Simulation summary

* orthorhombic UScTe₃ (space group Cmcm): PBE atomic volume 29.9 Å^3/atom
* orthorhombic SeO₂ (selenium dioxide) (space group Ama2): r2SCAN atomic volume 14.8 Å^3/atom [observed: SeO2 (P42/mbc): volume 14.65 Å³/atom (173 K, diffraction)]
* tetragonal CuCoMn₂As₂ (space group I-42d): r2SCAN atomic volume 15.1 Å^3/atom
* trigonal NiRe₂O₈ (nickel perrhenate) (space group P-3m1): r²SCAN+U atomic volume 16.0 Å^3/atom
* monoclinic BeCaSiO₄ (space group Cc): PBE atomic volume 11.3 Å^3/atom
* BaAl2SiO6 (space group P1): r2SCAN atomic volume 13.5 Å^3/atom
* hexagonal AgMgTm (space group P-62m): PBE atomic volume 23.0 Å^3/atom
* tetragonal NiLaP (space group I4₁md): r2SCAN atomic volume 19.1 Å^3/atom